Simulation summary

With GGA-PBEsol, we obtain for BrCs₃I₂ in P4/mmm, No. 123 (remark: without LO-TO splitting) a top zone-centre optical mode of 88 cm^-1.
Calculations on a sheet of Ge2SeTe (+1% uniaxial strain in its plane, at right angles to a shortest lattice vector) with GLLB-SC yield a conduction-band effective mass of 0.56 m_e.
With HSE, we obtain for FeO₆Sr₂Ta in P4/mmm, No. 123 a maximum atom-resolved spin moment of 4.252 Bohr magnetons.
With PBE+U, we obtain for Cd₄Cr₂O₇ in P6₃/mmc, No. 194 a cell volume per atom of 14.4 Å3/atom.
Calculations on wurtzite magnesium telluride with GGA-PBEsol yield a cell volume per atom of 34.0 Å3/atom. In the lab, it shows a volume of 33.00 Å³/atom (diffraction).
With HSE06@PBE, we obtain for Bi2Te3 in R-3m (-1.5% biaxial strain in the (0001) plane) a calculated electronic band gap of 0.60 eV. Experiment gives unstrained Bi2Te3 (trigonal, R-3m) a band gap of 0.13 eV.
With HSE06@PBE, we obtain for SSeZn₂ in P3m1, No. 156 a calculated lowest direct band-gap energy E_dir of 2.602 eV.
With PBE+D3, we obtain for PbSiSn₂ in Pmm2, No. 25 (+2.25% uniaxial strain along [010]) a density of states within about 0.2 eV of the Fermi energy of 0.098 states/eV per atom.
With RPBE, we obtain for LiCo4PBi2 in P4/mmm (remark: doubtful) a net spin moment of 0.14 μB/atom.
With GGA-PBEsol, we obtain for Au₃Pd in Pm3̄m, No. 221 (on the lattice of NiAu3) a density of states within about 0.2 eV of the Fermi energy of 0.324 states/eV per atom.
With GGA-PBEsol, we obtain for AlFe₃H in Pm3̄m, No. 221 (-0.8% uniaxial strain along [110]) a net spin moment of 1.22 μB/atom.
Calculations on AuCu3-type Sn₃Y in Pm3̄m, No. 221 (-1.2% uniaxial strain along [111]) with GGA-PBEsol yield a cell length a of 4.638 angstrom, a mass density of 7.407 g cm⁻³, a mean distance to the closest neighbouring atom of 3.263 angstrom, a shortest center-to-vertex distance in the Y coordination polyhedron of 3.263 angstrom, a longest Y–neighbour distance in the first coordination sphere of 3.297 angstrom and a strain averaged over the two transverse directions of 0.373 %. Measurements on unstrained Sn3Y (Pm-3m) find a = 4.667 Å (experimental value quoted from Kawashima et al.).